First-principles data

| Formula | Space group | System | Theory | Remark | Result | observed |
|---|---|---|---|---|---|---|
| HgInGa4Te8 | P-42m | - | LAK | - | density of states within about 0.4 eV of the Fermi level 0.340 states/eV per atom | - |
| Zr3C4 | Immm | on the lattice of Zr3B4 | SOGGA11 | - | density of states within about 0.2 eV of the Fermi level 0.327 states/eV per atom | - |
| Nb3Ru5Cu4 | Pmmm | - | HSE06 | - | formation energy -0.12 eV/atom | - |
| C2H7N3O2 | P-1 | at 1 GPa | rVV10 | without LO-TO splitting | highest zone-center phonon 3174 cm-1 | - |
| Mn₄NiIn₅ | P4/mmm, tetragonal | - | r2SCAN | - | density 7.914 g/cm³; mean distance to the nearest neighbour 2.866 Å; lattice constant a 3.045 Å; lattice constant c 19.29 Å; mean distance from the In site to its 12 nearest neighbours 2.944 Å | - |
| FeCoPd4Cu10 | C2/m | - | HSE12s | - | density of states within about 0.4 eV of the Fermi level 0.262 states/eV per atom; spin polarisation near the Fermi level -20.82 %; largest spin moment on one atom 3.592 μB | - |
| In₃Ga₃Sb₂As₄ | P3m1, trigonal | - | r2SCAN | - | shear modulus (Hill average) 30.14 GPa; Young's modulus (Hill average) 76.42 GPa; elastic constant C11 94.95 GPa; elastic constant C12 34.80 GPa; elastic constant C13 27.53 GPa; elastic constant C33 125.7 GPa | - |
| NaCaPbNbO₆ | F-43m, cubic | on the lattice of NaSrPbNbO6 | TASK | - | theoretical smallest direct gap 2.852 eV | - |
| SrPtSn3 | I4mm | - | PET-OMat-S (machine-learned potential) | - | elastic constant C44 13.81 GPa; Poisson's ratio (Hill average) 0.372; longitudinal speed of sound in a polycrystal 3.285 km/s; transverse speed of sound in a polycrystal 1.482 km/s; elastic Debye temperature 165.7 K | - |
| CuAlS₂ | P4₂/m, tetragonal | - | r2SCAN | - | electron effective mass 0.58 m_e | CuAlS2 (I-42d): electron mass 0.12 m_e (single crystal, exciton reflectivity analysis) |
| BaSr₃Au₄Pb₄ | C2/m, monoclinic | on the lattice of BaSr3Au4Sn4 | vdW-DF2 | - | density of states within about 0.4 eV of the Fermi level 0.658 states/eV per atom | - |
| Ne | Im-3m, cubic | - | HSE06+D3 | - | theoretical smallest direct gap 14.69 eV | Ne (Fm-3m): optical gap 17.59 eV (n=1 exciton in vacuum-ultraviolet absorption) |
| YScFe₂CGe₂ | Cm, monoclinic | - | r2SCAN | - | formation energy -0.52 eV/atom | - |
| AgCd₂GaSe₄ | Cm, monoclinic | -1% biaxial strain in the (010) plane | r²SCANh | - | theoretical smallest direct gap 0.660 eV | unstrained AgCd2GaSe4 (Pmn21): band gap 1.7 eV (293 K, optical absorption edge) |
| Sr₂Au₃AlGa₄ | P-4m2, tetragonal | - | PBEsol | - | volume 20.7 Å³/atom | - |
| CuV₂Si₂ | P4/mbm, tetragonal | - | HLE17 | - | density of states within about 0.2 eV of the Fermi level 1.177 states/eV per atom | - |
| Tl4C2SeS5 | C2 | - | HSE06 | doubtful: it includes the strain energy of another functional's geometry | formation energy -0.08 eV/atom | - |
| BaSrHgGe | F-43m, cubic | - | PET-OMAD-S (machine-learned potential) | - | lowest optical phonon at the zone centre (negative if imaginary) 50.53 cm⁻¹ | - |
| Y₃Li₄Ge₄ | Immm, orthorhombic | - | MACE-MPA-0 (machine-learned potential) | - | shear modulus (Hill average) 43.52 GPa; Young's modulus (Hill average) 105.8 GPa; Poisson's ratio (Hill average) 0.216; longitudinal speed of sound in a polycrystal 5.114 km/s; transverse speed of sound in a polycrystal 3.079 km/s; elastic Debye temperature 378.3 K | - |
| BiTe | Fm-3m, cubic | - | HSE06 | - | density of states within about 0.2 eV of the Fermi level 0.722 states/eV per atom; mean Fermi velocity 13.27 10⁵ m/s | - |
| AlSiO₃ | P-31m, trigonal | - | r²SCAN-L | doubtful | electron effective mass 2.55 m_e | - |
| SnPb2O4 | Pmc21 | - | MACE-MPA-0 (machine-learned potential) | - | volume 19.3 Å³/atom | - |
| SrAl2HfO6 | P-6m2 | - | PET-OMat-S (machine-learned potential) | - | lowest optical phonon at the zone centre (negative if imaginary) -327.4 cm⁻¹ | - |
| Y₂CoCrO₆ | R-3, rhombohedral | - | PBEsol | - | lattice constant a 5.366 Å; lattice constant c 12.37 Å; density 6.213 g/cm³; mean distance to the nearest neighbour 1.966 Å | - |